Computed values

Lu1 O3 Y1 (No. 62), biaxially strained by +3% in the (001) plane by r²SCAN → volume per atom 13.9 Å³ per atom
Al5 Co1 La1 (No. 123), at a pressure of 1.5 GPa by HSE → volume per atom 18.0 Å³ per atom
theta-Al2O3 (C2/m), +2% biaxial strain in the (001) plane by GGA-PBEsol → volume per atom 9.7 Å³ per atom [measured: unstrained Al2O3 (C2/m): volume = 9.37 Å³/atom (diffraction)]
KNaTeBr4Cl2 (C2) by GGA-PBEsol → volume per atom 34.3 Å³ per atom
K2CuF2Br2 (C2/m) by HSE → volume per atom 23.2 Å³ per atom
C6 Mo5 W1 (No. 187) by optB88-vdW → volume per atom 10.5 Å³ per atom
H5NBr2 (Imm2), at 4 GPa by r²SCAN+D3(BJ) → volume per atom 13.1 Å³ per atom
Cu1 Ru1 Sn1 Zn1 (No. 216) by GGA-PBEsol → volume per atom 14.7 Å³ per atom
Ir2 Pt1 Ti3 (No. 123), biaxially strained by +2.4% in the (001) plane by GGA-PBEsol → volume per atom 15.1 Å³ per atom
Au1 Cu1 Mg6 Zn4 (No. 44) by HSE → volume per atom 17.5 Å³ per atom
Eu2 Fe1 H6 (No. 225), biaxially strained by +1% in the (001) plane by LC-ωPBE → volume per atom 11.0 Å³ per atom
B19 nitinol (No. 51) by PET-OMAD-S (machine-learned potential) (remark: doubtful: it relaxed to a cell whose proportions differ from the given one's by over 8%) → volume per atom 13.0 Å³ per atom [measured: TiNi (P21/m): volume = 13.64 Å³/atom (diffraction)]
Mo2 Nb1 Ni3 Ru3 W3 (No. 2) by r²SCAN → volume per atom 14.0 Å³ per atom
Cu2SnCl6 (R3), -3% biaxial strain in the (0001) plane by HSE06+D3(BJ) → volume per atom 21.5 Å³ per atom
Ni3 S1 (No. 63) by GGA-PBEsol → volume per atom 11.2 Å³ per atom
Nb1 O4 Tl3 (No. 44) by r²SCAN → volume per atom 21.4 Å³ per atom